When CsTlSe in P4/nmm is calculated with r2SCAN, the ΔEf is -0.87 eV/atom. When monoclinic HfTaZrSi₆ in P2 is calculated with r2SCAN+D3(BJ), the ΔEf is -0.53 eV/atom. We ran HSE06 on BaZn2AlSn in I4mm and found that its ΔEf is -0.36 eV/atom. We ran PET-OMAD-S (machine-learned potential) on monoclinic Tl₂ZrCl₄IBr in Cm and found that its ΔEf is -1.39 eV/atom. When orthorhombic copper stannate (CuSnO₃) in Pmma is calculated with rVV10, the ΔEf is -1.15 eV/atom. We ran HSE06 on SrGe2 in I41/amd (remark: doubtful: it includes the strain energy of another functional's geometry) and found that its ΔEf is -0.45 eV/atom. We ran r2SCAN+SOC on tetragonal Ag₉Au in P4/mmm and found that its ΔEf is -0.02 eV/atom. We ran r2SCAN on tetragonal Rh₅Cd in P4/mmm and found that its ΔEf is 0.01 eV/atom. We ran LDA on tetragonal Ru₄NiAu in P4/mmm and found that its ΔEf is 0.19 eV/atom. We ran HSE06 on tetragonal Pt₂RhAl in P4/mmm and found that its ΔEf is -0.78 eV/atom. We ran BEEF-vdW on orthorhombic Mg₂Sn₄S₅Se in Pmm2 and found that its ΔEf is -0.75 eV/atom. We ran vdW-DF2 on K2MgPbTe4 in I-42m and found that its ΔEf is -0.77 eV/atom. When hexagonal zinc telluride (ZnTe) in P6₄22 is calculated with SOGGA, the ΔEf is -0.24 eV/atom. Experimentally, ZnTe (F-43m) has a formation enthalpy of -119 kJ/mol, or -0.618 eV per atom (at 298 K). When orthorhombic BaTl₂Te₄ in Cccm is calculated with r2SCAN, the ΔEf is -0.73 eV/atom. When tetragonal RuPtCuAl₃ in I4/mmm is calculated with TM, the ΔEf is -0.66 eV/atom. When tetragonal cadmium diphosphide (CdP₂) in I4₁22 is calculated with LDA, the ΔEf is -0.11 eV/atom. When monoclinic Sb₄Se₄TeS in P2/m is calculated with r2SCAN+D3(BJ), the ΔEf is -0.23 eV/atom. When cubic MgScCuSn in F4̄3m is calculated with r2SCAN+rVV10, the ΔEf is -0.29 eV/atom. We ran r2SCAN on tetragonal WCu₂ in I4/mmm and found that its ΔEf is 0.27 eV/atom. We ran PET-OMat-S (machine-learned potential) on cubic HfTiMoCu in F4̄3m and found that its ΔEf is -0.09 eV/atom. We ran HSE06 on tetragonal Sc₂HfAg in P4/mmm (remark: doubtful: it includes the strain energy of another functional's geometry) and found that its ΔEf is -0.10 eV/atom. When CaYAg2Ge2 in P-3m1 is calculated with PBEsol, the ΔEf is -0.57 eV/atom. We ran r2SCAN+rVV10 on cubic IrNiCuAl in F4̄3m and found that its ΔEf is -0.40 eV/atom. When LaLuNb2O8 in Cm is calculated with MACE-MPA-0 (machine-learned potential), the ΔEf is -3.21 eV/atom. When TiAuNiAl in F-43m is calculated with PBEsol, the ΔEf is -0.50 eV/atom. We ran LAK on TaIrRhZn in I-4m2 and found that its ΔEf is -0.69 eV/atom. We ran LDA on monoclinic Sr₄SnPbO₈ in C2/m (remark: doubtful: it includes the strain energy of another functional's geometry) and found that its ΔEf is -2.60 eV/atom. We ran PET-MAD-S 1.6 (machine-learned potential) on Mg3Hg2Te5 in R3m and found that its ΔEf is -0.73 eV/atom. We ran r2SCAN on Zn4SSe2Te in I-42m and found that its ΔEf is -0.79 eV/atom. We ran r2SCAN on tetragonal Ba₃PdO₄ in I4/mmm and found that its ΔEf is -2.26 eV/atom. We ran PBEsol on rhombohedral BaPdNiAl in R3m and found that its ΔEf is -0.47 eV/atom. When Ba3Ca in P4/mmm is calculated with PET-MAD-S 1.6 (machine-learned potential), the ΔEf is 0.02 eV/atom.